Computed values

crystal & space group & case & theory & remark & result & lab value \\
\hline
Yb$_{2}$Te$_{5}$O$_{13}$ & No. 2 & - & hybrid DFT (HSE06) & - & computed band gap 3.74 eV & - \\
ScAsO$_{3}$ & No. 161 & (11$\bar{2}$3) surface plane & DFT (r2SCAN) & perhaps lowered by a distortion & surface energy 0.19 J/m2 & - \\
MgCdZn2O4 & I-42m & - & the study of doping limits (r2SCAN, against HSE06's band edges) & - & n-type doping limit below the conduction-band bottom -1.69 eV; p-type doping limit above the valence-band top 0.37 eV & - \\
Sr$_{6}$HfO$_{8}$ & No. 225 & - & DFT (r2SCAN) & - & depth of the self-trapped hole's level 1.70 eV; hole self-trapping energy 0.623 eV & - \\
wurtzite-kesterite Ag$_{2}$ZnSiS$_{4}$ & - & neutral sulfur vacancy defect (Vac$_\text{S}$), in the sulfur-rich limit & r2SCANh & - & formation energy 2.69 eV & - \\
TbAgTe2 & P-421m & - & rev-vdW-DF2 & - & formation energy -0.91 eV/atom & - \\
zircon-type LuVO4 & I41/amd & (100) surface & DFT (r2SCAN) & - & semilocal electron affinity 4.67 eV; semilocal ionisation energy 8.10 eV & - \\
KLi$_{2}$AsSe$_{4}$ & No. 121 & - & DD-r2SCANH with spin-orbit coupling & - & excess of the least direct gap over the band gap by DD-r2SCANH 0.00 eV & - \\
NaGaTe2 & #140 & - & DFT (r2SCAN) & - & volume 29.1 Å³/atom & - \\
YGa & No. 63 & - & DFT (r2SCAN) & - & volume 23.9 Å³/atom & volume 23.79 Å³/atom (diffraction) \\
MnSn$_{2}$Te$_{4}$ & No. 166 & - & r2SCAN+rVV10 & - & computed band gap 0.00 eV & - \\
NbAl31Sb8As24 & R3m & - & r2SCAN+rVV10 & - & bulk modulus 71 GPa & - \\
Mg$_{4}$ZrTi$_{5}$O$_{16}$ & No. 1 & (012) surface plane & DFT (r2SCAN) & - & surface energy 1.25 J/m2 & - \\
Li$_{3}$PaS$_{4}$ & No. 13 & molybdenum atom occupying a protactinium lattice site (Mo$_\text{Pa}$) & the study of a defect (r2SCAN, along one configuration coordinate) & - & width of the defect's emission band at half its height, at 300 K 0.41 eV; defect's Huang-Rhys factor 14.5 & - \\
MgAgAl & Amm2 & (311) surface & DFT (r2SCAN) & - & surface energy 0.97 J/m2 & - \\
monoclinic nickel(II) tungstate & - & - & r2SCAN+U (on a learned potential's structures, which DFT didn't relax again where its forces were small, with any size correction from that potential's own relaxations) & here with no correction for the supercell's size & migration barrier for O by vacancies along the easiest path 1.30 eV & - \\
Mg$_{14}$ZnAl & No. 187 & - & DFT (r2SCAN) & - & net magnetic moment 0.00 μB/atom & - \\
Sc$_{3}$ZnO & No. 221 & (100) surface plane & DFT (r2SCAN) & - & surface energy 1.38 J/m2 & - \\
Cs2MgTe2 & Ibam & (110) surface & r2SCAN+rVV10 & - & surface energy 0.23 J/m2 & - \\
beta′-AgZn & Pm-3m & (110) surface & DFT (r2SCAN) & on (110), next to Ag and Zn & barrier to splitting adsorbed H2O in r2SCAN 1.16 eV; barrier to splitting gaseous H2O in r2SCAN 0.92 eV; energy of H2O's fragments side by side in r2SCAN 0.12 eV; transition-state energy for splitting H2O in r2SCAN 0.922 eV & - \\
NiP$_{4}$O$_{11}$ (nickel ultraphosphate) & No. 2 & neutral oxygen vacancy defect (Vac$_\text{O}$), in the oxygen-rich limit & r2SCAN+U & - & formation energy 3.84 eV & - \\
Y$_{3}$AsS$_{2}$ & No. 71 & - & DFT (r2SCAN) & - & density 5.03 g/cm³; energy above competing phases -1 meV/atom; cohesive energy 5.66 eV/atom; states at Fermi level 0.38 per eV per atom & - \\
ferberite (iron(II) tungstate) & No. 13 & (010) surface plane & DFT (r2SCAN) & - & adsorption energy of H on an anion 0.52 eV & - \\
NASICON-type calcium zirconium phosphate & - & - & r2SCAN+rVV10 & - & density 3.19 g/cm³; energy above competing phases 5 meV/atom; cohesive energy 6.35 eV/atom & - \\
Zn$_{2}$NiSeO$_{6}$ & No. 146 & - & r2SCAN+U & - & shear modulus 47 GPa; Young's modulus 129 GPa & - \\
BaSc$_{2}$Te$_{4}$ & No. 62 & - & r2SCAN+rVV10 & - & volume 31.9 Å³/atom & - \\
Ti$_{5}$Si$_{3}$C & No. 193 & (11$\bar{2}$2) surface plane & the study of adsorption in HSE06+D4 (starting from r2SCAN's structures) & - & adsorption energy of H by HSE06+D4 -1.13 eV & - \\
Lu$_{2}$Hf$_{2}$O$_{7}$ (lutetium hafnate) & No. 12 & zinc in an interstitial position (Zn$_\text{i}$) & r2SCAN, against HSE06's band edges & - & defect's donor level, below the conduction-band bottom 1.93 eV; defect's acceptor level, above the valence-band top 5.08 eV; defect's deepest level, from the nearer band edge 1.93 eV & - \\
chalcopyrite BeSnP$_{2}$ & - & (110) surface plane & the study of adsorption in HSE06 (starting from r2SCAN's structures) & - & adsorption energy of O by HSE06 0.12 eV; adsorption energy of S by HSE06 -0.28 eV; adsorption energy of O less that of S by HSE06 0.41 eV & - \\
AuP$_{2}$ & No. 14 & - & derived from HSE06, and from the study of doping limits (r2SCAN, against HSE06's band edges) & - & span between the two doping limits 1.24 eV & - \\
Pd5Cu3 & Cmmm & - & r2SCAN+rVV10 & - & bulk modulus 186 GPa & - \\
BaSn$_{3}$S$_{4}$ & No. 6 & - & an optimally tuned hybrid with spin-orbit coupling & - & computed band gap 1.33 eV & - \\